Simulation summary

| Crystal | Space group | System | experiment | Functional | Remark | Result |
|---|---|---|---|---|---|---|
| Lu$_2$CuO$_4$ | I4/mmm | - | - | r²SCAN | - | volume 11.7 Å³/atom |
| ZrI$_2$Cl$_2$ | P2/m | - | - | PBE | - | formation energy -1.31 eV/atom |
| Cs$_8$Mn$_5$F$_{24}$ | P4/mmm | - | - | r²SCAN+U | - | density 4.29 g/cm³; energy above competing phases 17 meV/atom |
| InGa3As4 | I-42m | - | In0.25Ga0.75As (alloy, F-43m): band gap = 1.18 eV (film, strained on GaAs, optical measurement) | HSE06 | - | calculated band gap 0.99 eV |
| enargite-type Cu$_3$PSe$_4$ | - | - | - | r²SCAN+rVV10 | - | density 5.55 g/cm³; energy above competing phases -25 meV/atom; cohesive energy 3.54 eV/atom |
| Y$_2$Au$_4$InSn | R$\bar{3}$m | - | - | r²SCAN | - | shear modulus 21 GPa; Young's modulus 59 GPa |
| LaBe$_2$N$_2$ | I4/mcm | - | - | r²SCAN | - | shear modulus 70.5 GPa; Young's modulus 180 GPa |
| SrSnS$_3$ | Pnma | - | - | HSE06 | - | calculated least direct gap 1.93 eV |
| NaCo2(SeO4)2(OH)2 | P-1 | - | - | r²SCAN+U | - | calculated least direct gap 1.20 eV |
| Ir$_2$B$_3$ | Cm | no spin | - | r²SCAN | - | shear modulus 78 GPa; Young's modulus 213 GPa |
| Li$_2$CrO$_4$ | Pmn2$_1$ | - | Li2CrO4 (R-3): volume = 12.68 Å³/atom (diffraction) | r²SCAN | - | volume 12.5 Å³/atom |
| A-type Sm$_2$O$_3$ | - | - | Sm2O3 (cubic, Ia-3): band gap = 5.0 eV | HSE06 | 4f levels left out | calculated band gap 5.48 eV |
| orthorhombic CaH$_2$ | - | - | - | r²SCANh | - | calculated band gap 4.15 eV |
| TlLuSe$_2$ | R$\bar{3}$m | - | - | HSEsol | - | calculated band gap 1.37 eV |
| MgRh2As | Fm-3m | - | - | r²SCAN+rVV10 | - | net magnetic moment 0.25 μB/atom |
| Cs2PtS2 | Immm | - | - | r²SCAN | - | electronic permittivity by r2SCAN 5.34 |
| RbLiCd$_3$S$_4$ | P3m1 | - | - | r²SCAN | - | volume 24.9 Å³/atom |
| CaCe(AsO4)2 | I-4m2 | - | - | HSE06 | - | calculated least direct gap 3.32 eV |
| Ruddlesden-Popper SrLa$_2$Al$_2$O$_7$ | - | - | - | PBE0 | - | formation energy -3.36 eV/atom |
| Mg$_2$Ni$_3$Si | R$\bar{3}$m | - | - | HSE06 | - | calculated band gap 0.00 eV |
| PdSeS | P2$_1$/c | - | - | vdW-DF3-opt2 | - | volume 20.3 Å³/atom |
| CuZrCl$_6$ | C2 | - | - | r²SCAN+rVV10 | - | net magnetic moment 0.00 μB/atom |
| Sb$_2$O$_2$(SO$_4$) | P2$_1$2$_1$2 | - | Sb2O2(SO4) (phase not stated): density = 4.89 g/cm³ (listed as specific gravity) | PBE | - | density 3.34 g/cm³; energy above competing phases 22 meV/atom; cohesive energy 4.31 eV/atom |
| HoLuS$_3$ | R32 | - | - | r²SCAN+rVV10 | - | density 6.01 g/cm³ |
| Ti$_4$NiAl$_8$ | Cmmm | - | - | r²SCAN | - | density 3.82 g/cm³; energy above competing phases 48 meV/atom; cohesive energy 4.47 eV/atom; states at Fermi level 0.49 per eV per atom |
| MnInAlTe4 | I-4 | - | - | r²SCAN | - | largest atomic moment 4.40 μB; magnetisation 0.00 T; lead of parallel spins over the best other order -3 meV per magnetic atom |
| CdSeO4 | Cmcm | - | - | HSE06 | - | calculated band gap 3.90 eV |
| Cu$_3$W$_2$Re$_2$O$_{12}$ | C2/m | - | - | r²SCAN | - | volume 10.9 Å³/atom |
| ScZrZn2 | Fm-3m | - | - | PBE | - | density 5.94 g/cm³; energy above competing phases 24 meV/atom; cohesive energy 3.44 eV/atom; states at Fermi level 1.01 per eV per atom |
| Ta$_8$CoTe | P4/nmm | - | - | r²SCAN+rVV10 | - | density 14.89 g/cm³; energy above competing phases 58 meV/atom; cohesive energy 7.50 eV/atom; states at Fermi level 0.74 per eV per atom |
| Na$_2$PbO$_3$ | C2/m | - | Na2PbO3 (phase not stated): formation enthalpy = -205 kcal/mol (298 K) | PBE | - | formation energy -1.31 eV/atom |
| HfZrO$_4$ | Pm | - | - | r²SCAN | - | net magnetic moment 0.00 μB/atom |